With r2SCAN+U, we obtain for SrMgHf2O6 (space group Cmcm) a ΔHf of -3.56 eV atom⁻¹. With r2SCAN, we obtain for cubic perovskite KMnF3 a density of 3.42 g/cm3, a formation energy with respect to competing phases of -30 meV per atom and a cohesive energy of the solid of 4.34 eV atom⁻¹. Experiment gives KMnF3 (Pm-3m) a density of 3.409 g/cm³ (cubic perovskite, 298 K, X-ray density). With HSE06, we obtain for B9O (space group C2/m) a calculated lowest direct bandgap of 3.46 eV. Calculations on Y3Sc2Al5B20 (space group Cmmm) with r2SCAN yield a volume per atom of 9.8 Å^3/atom. Calculations on BaAg2PbS3 (space group P2/m) with HSE06 yield a volume per atom of 25.1 Å^3/atom. With r2SCAN, we obtain for BaRuO4 (space group I-42m) a max. atomic moment of 0.80 μ_B, a saturation magnetisation μ_0M_s of 0.00 T and an energy advantage of parallel spin alignment over the best alternative arrangement of -12 meV per magnetic atom. Calculations on Fe3As (space group Fm-3m) with r2SCAN yield a ΔHf of 0.07 eV atom⁻¹. Calculations on CsCl-type InSb (space group Pm-3m) with r2SCAN yield a ΔHf of 0.14 eV atom⁻¹. Experimentally, InSb (F-43m) has a formation enthalpy of -30.5 kJ/mol.